DFT results

r2SCAN+rVV10 gives Ge$_2$BiSbS$_5$ (R3m) (remark: doubtful: it includes the strain energy of another functional's geometry) a ΔE$_f$ of -0.3 eV atom⁻¹.
PBEsol predicts that AlCo$_8$Ta$_3$ (R3m) (in the Ta$_3$Ru$_8$Al lattice) has an average nearest-neighbour interatomic distance of 2.593 Å and an average distance from the Co site to its 6 nearest neighbors of 2.515 Å.
PBE predicts that CuS (P4$_2$/mmc) has an atomic volume of 18 Å³ per atom. In the lab, CuS (P63/mmc) shows a volume of 17.04 Å³/atom (diffraction).
PBEsol predicts that Pt$_3$Fe$_3$Mn$_2$ (Pmm2) (remark: doubtful) has a ΔE$_f$ of -0.1 eV atom⁻¹.
optB88-vdW predicts that Ga$_3$InSe$_2$S$_2$ (P3m1) (-0.75% equibiaxial strain in (0001)) has a calculated band gap of 0.8 eV.
LDA gives Heusler SnHfRu$_2$ (Fm$\bar{3}$m) an atomic volume of 16 Å³ per atom.
SevenNet-l3i5 (machine-learned potential) gives WZn$_4$O$_7$ (F$\bar{4}$3m) (-2% equibiaxial strain in (111)) an atomic volume of 13 Å³ per atom.
r2SCAN+rVV10 predicts that Rb4Pd3Ni3S8 (C2) has a conduction-band effective mass of 1.03 m0.